* YMg6Ca (#187), neutral magnesium monovacancy (site 2 of 2), supercell size: 48 atoms, reference: pure elements: DFT-HSE06 (remark: doubtful: it includes the strain energy of another functional's geometry) formation enthalpy 1.0 eV
* Ga2Fe3SiGe3 (#63): DFT-r2SCAN D(E) averaged from about 0.4 eV below to about 0.4 eV above EF 0.397 states/eV per atom
* V3Ti2Si4 (#14): DFT-r2SCAN unit-cell parameter a 6.443 Å, b-axis length 6.436 Å, c-axis length 6.316 Å, mass per unit volume 4.862 g/cm^3, mean NN distance 2.425 Å, β (conventional cell) 109.7 deg
* ordered NbAs0.25P0.75 (#8): DFT-r2SCAN (remark: doubtful: the average over energy may be far from the value at the Fermi level itself, and can even change the other way) D(E) averaged from about 0.4 eV below to about 0.4 eV above EF 0.242 states/eV per atom
* Cu3Ni3Ti2 (#155): DFT-HSE06 (remark: doubtful: it includes the strain energy of another functional's geometry) formation energy from the elements -0.2 eV atom⁻¹
* GaCu2CaGe (#44), (010) facet, 12.2 Å slab: optB88-vdW D(E) averaged from about 0.2 eV below to about 0.2 eV above EF 0.494 states/eV per atom
* Zn3Rh2Y (#191), neutral rhodium monovacancy, 36-atom simulation cell: r²SCAN+rVV10+SOC D(E) averaged from about 0.4 eV below to about 0.4 eV above EF 0.551 states/eV per atom
* Ni2Pt2Fe (#160), (11-20) facet, 6.6 Å slab: DFT-r2SCAN WF 4.6 eV
* Co2IrSc4 (#166), aluminum-on-cobalt substitution, site fraction 1/8: vdW-DF2 D(E) averaged from about 0.4 eV below to about 0.4 eV above EF 0.650 states/eV per atom
* ordered Ga0.25Al0.75As (#121), mercury-on-aluminum substitution (site 1 of 2), site fraction 1/12: PBEsol+D3(BJ) computed width of the largest electronic gap close to EF 1.238 eV, computed energy separation between the highest filled and lowest empty states 0.000 eV; vs measured: undoped Ga0.25Al0.75As (alloy, F-43m): band gap 2.0 eV (300 K, indirect, Schottky barrier photoresponse)
* AlCl3, Pb substituting for Al in a sheet, 1 in 8: r²SCAN+rVV10 electron affinity (EA) 6.6 eV
* InCu2SeS2 (#9), (010) facet, 11.6 Å slab: DFT-PBEsol computed bandgap 0.0 eV
* Y5RuCu4 (P4/mmm), (110) surface, 7.2 Å film: DFT-PBEsol surface energy γ 1.3 J/m2
* GaTi3N (#127), (100) facet, 5.7 Å slab: DFT (LDA) (remark: doubtful: it includes the strain energy of another functional's geometry) surface energy γ 2.5 J/m2
* Sr6Se2TeS3 (#8): DFT (LDA) hole effective mass mh* harmonically averaged over directions 0.462 mₑ
* NiMg4O5 (#12), gallium-on-nickel substitution, site fraction 1/5: DFT-r2SCAN unit-cell parameter a 9.860 Å, b-axis length 2.982 Å, c-axis length 7.274 Å, ⟨d⟩ from the doped site to its 6 NNs 2.027 Å, relative change in volume per atom 0.591 %
* ordered Tl2S0.5Se0.5 (#12), (010) facet, 4.4 Å slab: DFT-r2SCAN surface energy γ 0.2 J/m2
* ordered Ta0.25Nb0.75P (#1), hafnium-on-tantalum substitution, site fraction 1/4: DFT-r2SCAN unit-cell parameter a 4.733 Å, b-axis length 6.199 Å, c-axis length 9.466 Å, ⟨d⟩ from the doped site to its 6 NNs 2.585 Å, relative change in volume per atom 0.847 %
* WPt12Al3 (P4/mmm), Ni substituting for Al (site 1 of 2), 1 in 6: DFT-PBEsol substitutional energy 3.0 eV
* BC8 Si, substitutional gallium, site fraction 1/64: r²SCAN+rVV10 substitutional energy 0.4 eV
* MgCaSbI (#166), two-dimensional crystal, 2 layers thick: HSE06+D3 cleavage energy Ecl 0.1 J/m2
* trirutile-type Ta2NiO6: DFT-HSE06 computed width of the largest electronic gap close to EF 4.363 eV, computed energy separation between the highest filled and lowest empty states 4.363 eV, highest spin magnetic moment among all atomic sites 1.735 Bohr magnetons; vs measured: ordered moment 1.93 μB (tri-rutile, for Ni, 2 K, neutron powder diffraction)
* RuMnTiSi (#216), neutral carbon interstitial, supercell size: 32 atoms, reference: pure elements: r²SCAN+rVV10 formation enthalpy 1.3 eV
* AlAgSiTe2Se2 (#5): DFT-PBEsol computed bandgap 1.4 eV
* ZnMg2N2 (#12): optB86b-vdW computed width of the largest electronic gap close to EF 0.747 eV, computed energy separation between the highest filled and lowest empty states 0.747 eV
* InAlGa10Sb8As4 (#1): PET-OMat-S (machine-learned potential) mean atomic volume 28 Å^3/atom
* MoPd7 (I4/mmm): DFT-PBEsol D(E) averaged from about 0.2 eV below to about 0.2 eV above EF 0.928 states/eV per atom, G_Hill 85.00 GPa, E_VRH 225.7 GPa, C11 297.1 GPa, C12 177.8 GPa, C13 180.6 GPa
* TaMo2VS8 (#156), neutral tantalum-on-molybdenum antisite (site 2 of 2), 36-atom simulation cell: r²SCAN+D3(BJ) average displacement of first-nearest-neighbor atoms away from the defect site 0.028 Å, largest displacement of a host atom 0.033 Å
* Cu4ZrS4 (I-42m), (001) surface, 5.3 Å film: HSE06+BSE binding energy Eb of the lowest-energy direct exciton 1.019 eV, lowest bright exciton energy 2.420 eV
* TiZr2Mg2 (#139), (110) facet, 4.3 Å slab: DFT-HSE06 D(E) averaged from about 0.2 eV below to about 0.2 eV above EF 0.851 states/eV per atom
* GaIn5P4As2 (#8): DFT (LDA) (remark: doubtful: it includes the strain energy of another functional's geometry) formation energy from the elements -0.2 eV atom⁻¹
* ScGaAl6N8 (Pm), neutral N vacancy (site 4 of 8), 32-atom cell: DFT-HSE06 (remark: doubtful) total spin magnetic moment of the cell 0.000 Bohr magnetons, highest spin magnetic moment among all atomic sites 0.000 Bohr magnetons